Simulation summary

## Ru2FeNi (space group C2/m), biaxial ε∥ = -1.2%, (001) plane
PBEsol results
lattice constant a: 8.324 Å
lattice parameter b: 2.560 Å
c lattice constant: 4.560 Å
ρ: 10.98 g/cm³
average distance from each atom to its closest neighbor: 2.521 Å
shortest Fe–neighbor distance in the first coordination shell: 2.532 Å

## BaPbTi2O6 (space group P4/mmm), at 10 GPa
PBEsol results
lattice constant a: 3.885 Å
c lattice constant: 7.760 Å
ρ: 7.603 g/cm³
average distance from each atom to its closest neighbor: 2.097 Å
shortest Ti–neighbor distance in the first coordination shell: 1.919 Å
maximum first-shell bond length around titanium: 1.961 Å

## ordered Mg0.5Zn0.5F2 (space group Cmmm), -1.6% [010] uniaxial strain
PET-MAD-S 1.6 (machine-learned potential) results
remark: without LO-TO splitting
maximum zone-center phonon frequency (no LO-TO splitting): 533 cm-1

## Sr2HfNbO6 (space group P4/mmm)
PBEsol results
average volume per atom: 13.4 Å³ per atom

## WMoSeTe3 (space group P3m1), -2.4% biaxial strain in the (0001) plane
PBEsol results
theoretical minimum vertical band gap: 0.954 eV

## Cd2AsCl (space group R3m)
PBE+D3(BJ) results
ΔEf: -0.34 eV/atom

## W2Mo2SSe7 (space group P3m1)
GLLB-SC results
theoretical minimum vertical band gap: 1.523 eV

## ordered Hf0.25Ti0.75Si (space group Pmmm), -1.5% [001] uniaxial strain
PBEsol results
maximum first-shell bond length around silicon: 2.894 Å
avg. transverse strain εT: 0.595 %

## zinc-blende GeC, biaxial ε∥ = -0.75%, (110) plane
PBEsol results
reciprocal of the direction-averaged inverse hole effective mass: 0.356 m0
total energy per atom referenced to zero strain: 2.017 meV per atom
mean in-plane stress σ∥ (positive = tensile): -3.549 GPa

## CsRbPb2Cl6 (space group P4/mmm)
MACE-MPA-0+D3(BJ) (machine-learned potential) results
bulk elastic modulus: 23 GPa

## BaFI (space group F-43m)
PBE+D3 results
remark: doubtful; without LO-TO splitting
maximum zone-center phonon frequency (no LO-TO splitting): 119 cm-1

## Al2Cu (space group P-3m1), biaxial ε∥ = -1.2%, (0001) plane
PBE results
ε⊥ (normal to the (0001) plane): 0.604 %

## MoPt2-type VNi2, biaxial ε∥ = -1%, (100) plane
PET-OMAD-S (machine-learned potential) results
average volume per atom: 10.9 Å³ per atom
measured: unstrained VNi2 (Immm): volume 11.57 Å³/atom (diffraction)

## ordered TiSi0.875Ge0.125 (space group P2/m)
PET-OMAD-S (machine-learned potential) results
remark: doubtful
ΔEf: -0.61 eV/atom

## ordered Sn0.25Si0.25Ge0.5 (space group I-42d), +2% [001] uniaxial strain
PET-MAD-S 1.6 (machine-learned potential) results
lowest zone-center optical phonon frequency (negative if imaginary): 72.25 cm-1

## LaHf2TaO8 (space group I-4)
PBEsol results
ΔEf: -3.40 eV/atom

## HgCdTe2 (space group P-4m2), on the lattice of HgZnTe2
PBE results
average distance from each atom to its closest neighbor: 2.768 Å
mean bond length between the Cd site and its 4 nearest neighbours: 2.763 Å

## ordered TlCl0.5I0.5 (space group Amm2), biaxial ε∥ = -0.8%, (001) plane
optB88-vdW results
theoretical minimum vertical band gap: 1.491 eV

## Ti4AlN3 MAX phase, biaxial ε∥ = -2%, (0001) plane
PBEsol results
lowest zone-center optical phonon frequency (negative if imaginary): 69.95 cm-1

## HfGe3Si2N8 (space group Pm)
MACE-MPA-0 (machine-learned potential) results
remark: without LO-TO splitting
maximum zone-center phonon frequency (no LO-TO splitting): 853 cm-1

## HfZrPt6B (space group P4mm)
PBE results
average DOS within approximately ±0.2 eV of the Fermi level: 0.304 states/eV per atom

## As4S3Se3, sheet, +1% biaxial strain in its plane
PBE results
theoretical minimum vertical band gap: 1.047 eV

## WMo2Al (space group Ama2), +2.4% [001] uniaxial strain
PBEsol results
average DOS within approximately ±0.2 eV of the Fermi level: 0.443 states/eV per atom
total energy per atom referenced to zero strain: 8.116 meV per atom
uniaxial stress (tension positive): 7.161 GPa

## ordered MnS0.8Se0.2 (space group R3m), cell parameters taken from Cd5S4Se
PBE results
reciprocal of the direction-averaged inverse hole effective mass: 0.441 m0
highest spin magnetic moment among all atomic sites: 4.793 μ_B